Crystal	Space group	System	Functional	Remark	Result	experimental value
monoclinic Pt3Si	-	silicon-site indium, 1 out of 8	r²SCAN+rVV10	-	substitution energy 1.06 eV	-
Pt6Pd2Cu	#187	platinum-site iridium (next to 3 Pd and 9 Pt), dopant: Ir, 16.7%	MN12-L	-	density of states within about 0.4 eV of the Fermi level 1.151 states/eV per atom	-
Co4B6O13	#217	cobalt-site bismuth, 1 out of 8	DFT (PBEsol)	not the ground state	substitution energy -0.09 eV	-
ScPt	-	film with its surfaces parallel to the (110) planes, thickness ≈ 14 Å	r2SCAN meta-GGA	-	density of states within about 0.2 eV of the Fermi level 0.573 states/eV per atom	-
K2NiF4-type dicalcium silicate	-	calcium-site magnesium, 1 out of 10	DD-RSH-CAM	-	theoretical widest gap near the Fermi level 8.119 eV; theoretical gap between filled and empty levels 8.119 eV	-
AgIn2AsSe2	I-4m2	(100) surface, 8.5 Å film	HSE06 hybrid DFT	-	theoretical band gap 0.52 eV	-
ScNi2Sb	#194	(11-20) facet, 10.5-Å-thick slab	SG4	-	density of states within about 0.2 eV of the Fermi level 0.638 states/eV per atom	-
Mg3AuZn2	#123	-	DFT (PBEsol)	-	formation energy -0.25 eV per atom	-
TiSbSe4	#12	-	r²SCAN+rVV10	-	density of states within about 0.2 eV of the Fermi level 0.349 states/eV per atom	-
Cd6HgS4Se3	#160	neutral antisite mercury on the sulfur sublattice (site 1 of 4), supercell size: 42 atoms	HSE06 hybrid DFT	doubtful	net spin moment of the cell 0.000 μB	-
V2GaC	#160	(11-20) facet, 7.2-Å-thick slab	DFT (PBEsol)	-	mean distance to the nearest neighbour 2.111 Å; distance between the film's outermost nuclei 5.885 Å; shortest distance between two atoms 1.890 Å	-
ScPdAuZn	#216	(110) facet, 11.3-Å-thick slab	r²SCAN+D3(BJ)	-	work function 4.01 eV	-
MnP-type nickel monosilicide	#62	-	PET-OMat-S (machine-learned potential)	-	bulk modulus 164 GPa	bulk modulus 165 GPa (powder, 300 K, synchrotron X-ray diffraction in a diamond anvil cell)
TiIrPdCu	#216	(110) facet, 4.3-Å-thick slab	HSE12s	doubtful: the cells may differ in a second way, such as a distortion that only some of them made, so their differences needn't come from the stated change	work function 4.52 eV	-
SnPo	F-43m	(110) surface, 10.2 Å film	HSE06 hybrid DFT	-	theoretical band gap 0.98 eV	-
Al4GaN3As2	P1	-	DFT (PBEsol)	-	energy of mixing from Ga5N3As2 and Al5N3As2 in the C2 structure 19.09 meV/atom; hole mass (harmonic mean over directions) 1.430 m_e	-